Calculated properties

compound; symmetry; case; method; remark; result; experimental value
SrHf₅; P2/m; -; PBEsol; -; DOS within ~0.2 eV of E_F 1.231 states/eV per atom; -
Pb₂TaSnO₆; P4/mmm; on the lattice of Ca2TaSnO6; LDA; -; DOS within ~0.2 eV of E_F 0.419 states/eV per atom; -
Ti₂Ru₃RhAl₂; P4/mmm; +1% biaxial strain in the (001) plane; SCAN; -; DOS within ~0.2 eV of E_F 0.316 states/eV per atom; -
SrCd2S3; Cmmm; -; optB88-vdW; -; DOS within ~0.2 eV of E_F 0.143 states/eV per atom; -
W3Ta4; R3m; -; LDA; -; DOS within ~0.2 eV of E_F 0.886 states/eV per atom; -
WReO₆; P4/mmm; -; LDA (VWN); -; DOS within ~0.2 eV of E_F 0.165 states/eV per atom; -
InTaSe₄; P-6m2; at 0.5 GPa; PBE+D3(BJ); -; DOS within ~0.2 eV of E_F 0.796 states/eV per atom; -
B₄N₃As; P3m1; -; SCAN; -; DOS within ~0.2 eV of E_F 0.157 states/eV per atom; -
TaS₂; -; sheet, +3% biaxial strain in its plane; PBEsol; -; "DOS within ~0.2 eV of E_F 0.564 states/eV per atom; strain energy E_s 20.32 meV per atom; average in-plane stress (tensile positive) 3.288 N/m"; -
SrPbRu₂O₆; I-42m; +1% biaxial strain in the (001) plane, other dimensions held; PBE; -; "DOS within ~0.2 eV of E_F 0.483 states/eV per atom; spin polarization near E_F -35.61 %; largest atomic spin magnetic moment 1.002 Bohr magnetons; strain energy E_s 2.587 meV per atom; mean in-plane stress σ_∥ (positive = tensile) 3.442 GPa"; -
rock-salt TiN; Fm-3m; -; LDA; -; "DOS within ~0.2 eV of E_F 0.391 states/eV per atom; average v_F 7.490 10⁵ m/s"; -
Pb2FeTaO6; P4/mmm; +1.6% biaxial strain in the (001) plane; r2SCAN; not the ground state; "DOS within ~0.2 eV of E_F 0.053 states/eV per atom; spin polarization near E_F -32.56 %; largest atomic spin magnetic moment 3.931 Bohr magnetons"; unstrained Pb2FeTaO6 (alloy, R3m): ordered moment = 3.08 μB (for Fe, 10 K, neutron powder diffraction)